{"formula": "Si4CSn2Ge", "sg": "P1", "xc": "DFT (PBEsol)", "energy of formation [eV per atom]": 0.3}
{"formula": "LaIrSiP", "sg": "P4/nmm", "xc": "DFT (PBEsol)", "bulk modulus [GPa]": 119}
{"formula": "TiCo4Al3", "sg": "I4/mmm", "xc": "DFT (PBEsol)", "density of states within about 0.2 eV of the Fermi level [states/eV per atom]": 0.657, "spin polarisation near the Fermi level [%]": 39.83, "largest spin moment on one atom [μB]": 0.249}
{"formula": "Pt5NiP", "sg": "P4/mmm", "xc": "PET-OMat-S (machine-learned potential)", "energy of formation [eV per atom]": -0.2}
{"formula": "MgFe2B2", "sg": "I4/mmm", "xc": "r2SCAN meta-GGA", "remark": "not the ground state", "density of states within about 0.2 eV of the Fermi level [states/eV per atom]": 0.408, "spin polarisation near the Fermi level [%]": -8.09, "largest spin moment on one atom [μB]": 1.731}
{"formula": "Ba4Ca2SnGeTe8", "sg": "C2/m", "case": "+4.5% shear deformation between [001] and [010]", "xc": "r2SCAN meta-GGA", "mean distance to the nearest neighbour [Å]": 3.211, "shortest distance from Ca to its first shell of neighbours [Å]": 3.151, "longest distance from Ca to its first shell of neighbours [Å]": 3.321}
{"formula": "Ca2CrO3Br", "sg": "P4/nmm", "xc": "rVV10", "remark": "not the ground state", "volume [Å³ per atom]": 16}
{"formula": "MgLaPd4In2", "sg": "R-3m", "xc": "DFT (PBEsol)", "lattice constant a [Å]": 4.546, "lattice constant c [Å]": 25.45, "density [g/cm³]": 8.952, "mean distance to the nearest neighbour [Å]": 2.740}
{"formula": "Cd5Zn2Se7", "sg": "R3m", "xc": "PET-MAD-S 1.6 (machine-learned potential)", "energy of formation [eV per atom]": -0.8}
{"formula": "PbGe4Se5", "sg": "Immm", "xc": "SevenNet-l3i5 (machine-learned potential)", "energy of formation [eV per atom]": -0.3}
{"formula": "layered perovskite Sr2Nb2O7", "sg": "Cmc2_1", "xc": "HSE06 hybrid DFT", "calculated smallest direct gap [eV]": 4.356, "experimental value": "band gap = 3.9 eV (layered perovskite)"}
{"formula": "MgGeO3", "sg": "Pbca", "case": "biaxially strained by -0.75% in the (001) plane", "xc": "r2SCAN meta-GGA", "remark": "doubtful", "hole mass (harmonic mean over directions) [m_e]": 6.379}
{"formula": "ScAlPAs", "sg": "Cm", "xc": "MS2", "remark": "doubtful: it includes the strain energy of another functional's geometry", "energy of formation [eV per atom]": -0.8}
{"formula": "Ti2Ir3Ni2Al3", "sg": "P4mm", "xc": "MN15-L", "density of states within about 0.2 eV of the Fermi level [states/eV per atom]": 0.634}
{"formula": "Y3Au2Ag3", "sg": "P-62m", "case": "uniaxial [11-20] strain of +2%", "xc": "r2SCAN meta-GGA", "mean transverse strain [%]": -0.672}
{"formula": "Ga6P2AsSb3", "sg": "P3m1", "case": "biaxially strained by +1% in the (0001) plane", "xc": "r2SCAN meta-GGA", "volume [Å³ per atom]": 25}
{"formula": "Fe3Ni", "sg": "R-3m", "xc": "r2SCAN meta-GGA", "transverse speed of sound in a polycrystal [km/s]": 3.232, "elastic Debye temperature [K]": 476.6}
{"formula": "CsCdSbP2", "sg": "C2/m", "xc": "HSE06 hybrid DFT", "calculated band gap [eV]": 0.5}
{"formula": "C2CdN2Se2", "sg": "P2_1/c", "xc": "r²SCAN+D3(BJ)", "mean electron mass [electron masses]": 0.98}
{"formula": "Pd12CoSn3", "sg": "P4/mmm", "xc": "MACE-MPA-0 (machine-learned potential)", "energy of formation [eV per atom]": -0.4}
{"formula": "Sr3GeO", "sg": "Pnma", "case": "P = 2 GPa", "xc": "r2SCAN meta-GGA", "volume [Å³ per atom]": 25, "experimental value": "Sr3GeO (Pnma) at ambient pressure: volume = 25.73 Å³/atom (diffraction)"}
{"formula": "CoGeO3", "sg": "R32", "xc": "DFT (PBEsol)", "remark": "without LO-TO splitting", "top optical phonon [cm⁻¹]": 643}
{"formula": "SrHg2Ga2", "sg": "P4/nmm", "case": "+2% (110) biaxial strain, out-of-plane dimension fixed", "xc": "BEEF-vdW", "remark": "doubtful", "density of states within about 0.2 eV of the Fermi level [states/eV per atom]": 0.376}
{"formula": "C52H32N6", "sg": "P-1", "xc": "SevenNet-0+D3(BJ) (machine-learned potential)", "lowest optical phonon at the zone centre (negative if imaginary) [cm⁻¹]": 38.04}